rock-salt NdS (+2.4% uniaxial strain along [001]) was studied in PBEsol+U (remark: doubtful: the cell isn't fully relaxed), where its density of states N(E) averaged over approximately E_F ± 0.2 eV equals 3.027 states/eV per atom, its ⟨v_F⟩ equals 0.895 10⁵ m/s, its spin polarisation in the vicinity of the Fermi level equals 90.81 %, its largest local magnetic moment (spin contribution) equals 3.196 Bohr magnetons, its total energy per atom referenced to zero strain equals 795.7 meV/atom and its tension-positive uniaxial stress equals 0.951 GPa.
TaNbN2 (Pmmn) was studied in r2SCAN, where its cell length a equals 3.081 Å, its b-axis length equals 4.343 Å, its unit-cell edge length c equals 6.409 Å, its crystallographic density D_x equals 11.69 g cm⁻³ and its ⟨d_NN⟩ equals 2.189 Å.
Cs3NbO8 (No. 121) was studied in PBE (remark: doubtful), where its hole conductivity effective mass (directional harmonic mean) equals 5.046 mₑ.
Ni3Cu3Sn2 (No. 160) (at 3 GPa) was studied in r2SCAN, where its cell length a equals 4.185 Å, its unit-cell edge length c equals 20.60 Å, its crystallographic density D_x equals 9.631 g cm⁻³, its ⟨d_NN⟩ equals 2.541 Å, its shortest center-to-vertex distance in the Cu coordination polyhedron equals 2.526 Å and its d_max from Cu to its first coordination shell equals 2.989 Å.
Al6PAs3Sb2 (No. 8) (at 8 GPa) was studied in PBE, where its average volume per atom equals 22.6 A^3/atom.
Within rev-vdW-DF2, MoSSe (P63mc) (remark: doubtful: it includes the strain energy of another functional's geometry) is found to have an enthalpy of formation of -0.85 eV per atom.
Ba2BiNbO6 (No. 123) was studied in MACE-MPA-0 (machine-learned potential), where its average volume per atom equals 16.4 A^3/atom.
Mn3Co6Zn2Sb (P-3m1) was studied in PBE (remark: doubtful: the average over energy may be far from the value at the Fermi level itself, and can even change the other way), where its spin polarisation in the vicinity of the Fermi level equals 40.41 %.
GeInGaSe4 (No. 119) (on the lattice of GeBiGaSe4) was studied in r2SCAN, where its density of states at the Fermi level equals 0.313 states/eV per atom.
Within PBE, MgZnSSe (No. 160) is found to have a calculated lowest direct bandgap of 1.835 eV.
Within PBE, Li2Fe3TeO8 (P63mc) is found to have a spin polarisation in the vicinity of the Fermi level of -35.09 % and a largest local magnetic moment (spin contribution) of 3.746 Bohr magnetons.
Within LDA, orthorhombic CaHfO3 (Pnma) (+1.5% biaxial strain in the (100) plane) is found to have a d_max from Hf to its first coordination shell of 2.082 Å and a strain component in the direction normal to (100) of -1.045 %.
Within r2SCAN+rVV10+SOC, InSbSTe2 (No. 160) is found to have an average volume per atom of 29.2 A^3/atom.
A nanosheet of GeBi2Te4 (-0.8% biaxial strain in its plane) was studied in HSE06@PBE (remark: doubtful), where its IP equals 5.29 eV.
Within LDA, Ru (No. 225) is found to have a bulk elastic modulus of 362 GPa. Experimentally, Ru (P63/mmc) has a bulk modulus of 320.8 GPa (298 K, isothermal).
Within PET-OMat-S (machine-learned potential), FeMoPPb (No. 6) is found to have an average volume per atom of 16.8 A^3/atom.
Within rev-vdW-DF2, TiMoSSe3 (No. 156) (on the lattice of WMoSSe3) is found to have a density of states N(E) averaged over approximately E_F ± 0.2 eV of 0.238 states/eV per atom.
Mg2Mn3AlSe8 (No. 166) was studied in MACE-MPA-0 (machine-learned potential), where its C44 equals 14.81 GPa, its ν_VRH equals 0.370, its polycrystalline longitudinal elastic wave velocity v_l equals 4.248 km/s, its transverse acoustic velocity v_T in polycrystalline form equals 1.929 km/s and its Debye temperature from elastic wave velocities equals 227.4 K.
Within PBEsol, BaAg4PSb (No. 160) is found to have a crystallographic density D_x of 7.784 g cm⁻³, a ⟨d_NN⟩ of 2.756 Å, a cell length a of 4.579 Å, a unit-cell edge length c of 25.43 Å and a mean distance d_avg of the 14 nearest atoms from the Ba site of 3.578 Å.
Within rigid-ion Morse (force field), GeSi3O8 (No. 5) is found to have an average volume per atom of 14.5 A^3/atom.
SrGaGeH (No. 156) (+2% biaxial strain in the (10-10) plane, other dimensions held) was studied in PBEsol, where its total energy per atom referenced to zero strain equals 5.365 meV/atom and its mean in-plane normal stress in the tension-positive convention equals 2.148 GPa.
Within r2SCAN, WMo2C3 (No. 187) (at 6 GPa) is found to have a density of states N(E) averaged over approximately E_F ± 0.2 eV of 0.177 states/eV per atom.
Within EAM (force field), C15 ZrW2 (-2.4% biaxial strain in the (001) plane) is found to have an average volume per atom of 18.0 A^3/atom. When unstrained ZrW2 (Fd-3m) is measured, the volume is 18.36 Å³/atom (diffraction).
Within r2SCAN, a nanosheet of Al2SeS is found to have an average in-plane Young's modulus of the sheet of 81.59 N/m.